Simulation summary

At the r2SCAN+rVV10 level, manganese palladium oxide (MnPdO4) in P-1, No. 2 shows a mean atomic volume of 10.8 Å³ per atom.
At the MS-B86bl level, ordered Ba0.5Sr0.5 in P6_3/mmc, No. 194 shows a mean atomic volume of 63.3 Å³ per atom.
According to MS1, Cs2PdTe2 in Immm has a mean atomic volume of 39.7 Å³ per atom.
At the MACE-MPA-0 (machine-learned potential) level, the Ni-Cu-Al compound Ni2CuAl in Pmmm, No. 47 shows a mean atomic volume of 11.7 Å³ per atom.
According to vdW-DF-C09, AuAgSn in P4/nmm has a mean atomic volume of 20.2 Å³ per atom.
At the DFT-LDA level, AgZr4InC2 in P-6m2 shows a mean atomic volume of 17.0 Å³ per atom.
At the r2SCAN+D3(BJ)-ATM level, In4GaP4As in I-4m2 (at 1 GPa) shows a mean atomic volume of 24.5 Å³ per atom.
According to GGA-PBEsol, Au4Cs4Se2TeS in Imm2, No. 44 has a mean atomic volume of 36.0 Å³ per atom.
According to rigid-ion Morse (force field), MgAl2GeO6 in R3 has a mean atomic volume of 9.1 Å³ per atom.
According to PET-OMAD-S+D3(BJ) (machine-learned potential), alpha-CF4 in C2/c (at 2 GPa) has a mean atomic volume of 11.3 Å³ per atom. In the lab, CF4 (C2/c) at ambient pressure shows a volume of 13.32 Å³/atom (diffraction).
According to GGA-PBEsol, Cd3Mg2S4Se in Imm2, No. 44 has a mean atomic volume of 24.5 Å³ per atom.
At the GGA-PBEsol level, MoTiCAs in P6_3mc, No. 186 shows a mean atomic volume of 12.9 Å³ per atom.
According to OFR2, magnesium tungsten arsenide (Mg3WAs3) in Cmcm, No. 63 has a mean atomic volume of 19.5 Å³ per atom.
At the r²SCAN level, TaPd3 in P63/mmc shows a mean atomic volume of 15.2 Å³ per atom. As measured, TaPd3 (I4/mmm) has a volume of 15.01 Å³/atom (diffraction).
According to GGA-PBEsol, TiSi2C3 in P3m1 (-0.5% biaxial strain in the (10-10) plane) has a mean atomic volume of 11.1 Å³ per atom.
At the r2SCAN+D3(BJ)-ATM+SOC level, cesium cadmium yttrium fluoride (CsCdYF6) in P312, No. 149 shows a mean atomic volume of 21.5 Å³ per atom.
According to GFN1-xTB (tight binding), cadmium gallium oxide (CdGa2O4) in P-42m, No. 111 ((001) biaxial strain, ε = +2.4%) has a mean atomic volume of 15.2 Å³ per atom.
At the rev-vdW-DF2 level, ScSb3Se4Te2 in Pm, No. 6 shows a mean atomic volume of 29.0 Å³ per atom.
At the HSE level, Si5C in P3m1, No. 156 shows a mean atomic volume of 16.7 Å³ per atom.
At the PET-OMat-S (machine-learned potential) level, Ga3InAsSb3 in R3m, No. 160 ((0001) biaxial strain, ε = -1.5%) shows a mean atomic volume of 29.4 Å³ per atom.
According to GGA-PBEsol, AlB6N4P3 in R3m, No. 160 has a mean atomic volume of 9.0 Å³ per atom.
At the N12 level, ordered Cd0.5Hg0.5S in Cm, No. 8 shows a mean atomic volume of 25.3 Å³ per atom.
According to AM05, the Sc-Rh-Au compound ScRhAu2 in P4/mmm, No. 123 (uniaxially strained by +1.5% along [110]) has a mean atomic volume of 16.2 Å³ per atom.
According to LAK, Al3NPAs in Imm2 (-1% uniaxial strain along [010]) has a mean atomic volume of 17.3 Å³ per atom.
According to r2SCAN+D3(BJ), VClBr3 in Pmn2_1, No. 31 has a mean atomic volume of 32.6 Å³ per atom.
According to rigid-ion Morse (force field), high-pressure clinoenstatite (MgSiO3) in C2/c (at 2 GPa) has a mean atomic volume of 10.2 Å³ per atom. Measurements on MgSiO3 (Pbca) at ambient pressure find a volume of 10.42 Å³/atom (diffraction).
According to PET-OMat-S+D3(BJ) (machine-learned potential), Cs5CuSb2 in R-3m has a mean atomic volume of 43.3 Å³ per atom.
According to GGA-PBEsol, Cu2BaSi2N in I4/mmm, No. 139 has a mean atomic volume of 16.2 Å³ per atom.
At the GGA-PBEsol level, Ga4PAsSb2 in P-4m2, No. 115 shows a mean atomic volume of 24.8 Å³ per atom.
According to r2SCAN+D4, Na2Bi2O2SSe in P4mm (+0.75% uniaxial strain along [001]) has a mean atomic volume of 19.0 Å³ per atom.
According to DFT-LDA, Cd3HgS3Se in R3m, No. 160 has a mean atomic volume of 25.1 Å³ per atom.
According to HSE, GaAl3P2As2 in Pmm2 (at 6 GPa) has a mean atomic volume of 20.3 Å³ per atom.